Computed values

compound, symmetry, theory, remark, E_f [eV per atom], observed
SiSe2, "I-42d, no. 122", HSE06+D3(BJ), -, -0.5, "SiSe2 (Ibam): formation enthalpy = -180 kJ/mol (298 K, thermochemical tables)"
ordered Mo0.5W0.5GeSi, "C2/m, no. 12", LDA, -, -0.3, -
zircon-type VScO4, -, HSE, doubtful: it includes the strain energy of another functional's geometry, -3.1, -
AgCa2Sr, "P4mm, no. 99", r²SCAN, -, -0.1, -
In4S5Te, C2/m, mBEEF, -, -0.4, -
In2Ga2NAs3, Cm, HSE, -, -0.2, -
Ag2AuPd5, "P2/m, no. 10", PET-OMat-S (machine-learned potential), -, -0.1, -
ordered Cd0.25Zn0.75Se0.5S0.25Te0.25, "Cm, no. 8", PET-OMAD-S (machine-learned potential), -, -0.6, -